Computed values

Calculations on PdCs₂Se₈ in I4₁/acd with HSEsol yield a computed E_g of 2.12 eV. As measured, MnSn2 (I4/mcm) has a formation enthalpy of -27.4 kJ/mol, or -0.0947 eV/atom (tetragonal, 298 K). Calculations on manganese distannide in I4/mcm with LAK yield a heat of formation of 0.13 eV atom⁻¹. As measured, Gd (P63/mmc) has a = 3.64, c = 5.78 Å (293 K). With r2SCAN0, we obtain for hcp gadolinium a lattice constant a of 3.671 Å and a cell parameter along the c axis of 6.056 Å. In experiments on TaC (Fm-3m), the bulk modulus is 283 GPa (rock salt, single crystal, from measured single-crystal elastic constants). With PBE+D3, we obtain for B1 tantalum carbide a K_0 of 341 GPa. Measurements on KTaO3 (Pm-3m) find a C44 of 109 GPa (cubic, single crystal, 298 K). With revPBE, we obtain for KTaO3 in Pm-3m a C33 of 391 GPa, a C44 of 97.7 GPa and a C66 of 97.7 GPa. As measured, WTe2 (Pmn21) has a formation enthalpy of -0.131 eV/atom (single crystal, 298.15 K, fluorine combustion calorimetry). With HSEsol, we obtain for tungsten ditelluride in Pmn2₁ a heat of formation of -0.17 eV atom⁻¹. In experiments on KV4O10 (Cmcm), a = 3.678, b = 11.612, c = 18.633 Å (diffraction, on the paper's own axes). Calculations on KV4O10 in Cmcm with optB86b-vdW yield a lattice constant a of 3.665 Å, a length of lattice vector b of 11.460 Å and a cell parameter along the c axis of 18.876 Å. Experimentally, NiP2 (C2/c) has a band gap of 0.5 eV (monoclinic, polycrystal, thermal gap extrapolated to 0 K, resistivity vs temperature). Calculations on monoclinic nickel diphosphide in C2/c (r²SCAN-relaxed geometry) with HSE06 with spin-orbit coupling yield a computed E_g^dir of 1.49 eV. Experiment gives SrSe (Fm-3m) a refractive index of 2.22 (at 589 nm). With DFT-PBEsol, we obtain for B1 strontium selenide (based on the r²SCAN-rVV10 crystal structure) (remark: on the structure from r²SCAN+rVV10, of the electrons alone, at long wavelengths) a refractive index of 2.31 and a refractive index anisotropy (Δn) of 0.000. Measurements on Na2Se (Fm-3m) find a formation enthalpy of -337.7 kJ/mol (298.15 K). With PBE+D3, we obtain for antifluorite sodium selenide in Fm-3m a heat of formation of -1.10 eV atom⁻¹. Measurements on MoN (P63mc) find a = 5.725, c = 5.608 Å (hexagonal, N superlattice). With OFR2, we obtain for δ-molybdenum mononitride in P6₃mc a lattice constant a of 5.712 Å and a cell parameter along the c axis of 5.640 Å. Experiment gives As2Te3 (C2/m) a formation enthalpy of -37.656 kJ/mol, or -0.078056 eV/atom (298.15 K). With PBE+D3, we obtain for alpha-arsenic telluride in C2/m a heat of formation of -0.01 eV atom⁻¹. When BaV2O8Se (Pnma) is measured, the band gap is 2.13 eV (powder, UV-vis diffuse reflectance). With CAM-B3LYP, we obtain for BaV₂O₈Se in Pnma (r²SCAN-relaxed geometry) a computed E_g^dir of 6.42 eV. Calculations on half-Heusler niobium iron antimonide with revPBE yield a site-resolved spin magnetic moment of Nb of 0.00 μ_B and a site-resolved spin magnetic moment of Fe of 0.00 μ_B. With DFT-PBE, we obtain for TiRh in P4/mmm a site-resolved spin magnetic moment of Ti of 0.00 μ_B. Experimentally, InRbS2 (C2/c) has a = 11.065, b = 11.064, c = 15.58 Å (single crystal, 153 K, single-crystal X-ray diffraction, on the paper's own axes). Calculations on InRbS₂ in C2/c with PBE0 yield a lattice constant a of 11.210 Å, a length of lattice vector b of 11.210 Å, a cell parameter along the c axis of 15.729 Å and an interaxial angle β of 100.33 degrees. As measured, Cu3NbS4 (P-43m) has a = 5.501 Å (powder XRD). With PBE+D3, we obtain for sulvanite-type copper niobium sulfide a lattice constant a of 5.414 Å. With r2SCANh, we obtain for rubidium tetrachlorocuprate in Cmce a magnetization M of 0.14 μB/atom. When NiCl2 (R-3m) is measured, the formation enthalpy is -315.8 kJ/mol, or -1.091 eV/atom (298 K). With r2SCAN+D4, we obtain for CdCl2-type nickel chloride in R-3m a heat of formation of -1.11 eV atom⁻¹. With rVV10, we obtain for LiCaAlF6 in P-31c a heat of formation of -3.74 eV atom⁻¹. With SCAN, we obtain for scheelite hafnium germanate a heat of formation of -2.80 eV atom⁻¹. As measured, EuS (Fm-3m) has a saturation moment per atom of 3.45 μB. With BEEF-vdW, we obtain for rock-salt EuS in Fm-3m a magnetization M of 3.50 μB/atom. As measured, InCdCsTe3 (C2/c) has a band gap of 1.78 eV (monoclinic). Calculations on InCdCsTe₃ in C2/c (based on the r²SCAN-rVV10 crystal structure) with DFT-HSE06 yield a computed E_g of 2.09 eV. Calculations on iron pyroborate in P-1 with HSE06+D3 (remark: D3 may have made this false; in its own antiferromagnetic order) yield a magnetization M of 0.00 μB/atom.